Simulation summary

Measurements on unstrained MoO3 (Pnma) find a band gap of 2.8 eV (powder, diffuse reflectance). At the HSE06 level, molybdenum(VI) oxide (MoO3) [Cmcm] (-1.6% equibiaxial strain in (100)) shows a computed band gap of 1.13 eV.

At the HSE12s level, MgV5O12 [C2] (-2% uniaxial strain along [100]) shows a computed band gap of 1.66 eV.

At the HSE06 level, PuTl3 [Pm-3m] (+1.5% equibiaxial strain in (111)) shows a computed band gap of 0.00 eV.

According to HSE06, La3Li2Ga2 [C2/m] has a computed band gap of 0.00 eV.

According to PBEsol, Nb2RuAl3 [P63/mmc] has a computed band gap of 0.00 eV.

In the lab, Ta2O5 (phase not stated) shows a band gap of 4.2 eV (300 K). According to r2SCAN+rVV10, Ta2O5 [Cmmm] has a computed band gap of 2.67 eV.

At the evGW@r2SCAN level, Mg2ZnSe2Te [I-4m2] shows a computed band gap of 3.46 eV.

When Hg2GeTe4 (I-4) is measured, the band gap is 0.4 eV (polycrystal, Goldsmid-Sharp estimate from the measured Seebeck maximum). According to mBJ, Hg2GeTe4 [I-4] has a computed band gap of 0.69 eV.

At the revTPSS level, VRuFe2 [P4/mmm] (remark: doubtful) shows a computed band gap of 0.00 eV.

Measurements on BaCu2Se2 (Pnma) find a band gap of 1.8 eV (powder, 295 K, diffuse reflectance). At the HSE06 level, orthorhombic BaCu2Se2 shows a computed band gap of 1.75 eV.

At the LDA level, FeRu2Rh [I-4m2] (remark: not the ground state) shows a computed band gap of 0.00 eV.

At the vdW-DF2 level, Pd2Si5GeP4 [P1] (remark: doubtful: the gap is so narrow that the bands may be crossed or inverted) shows a computed band gap of 0.05 eV.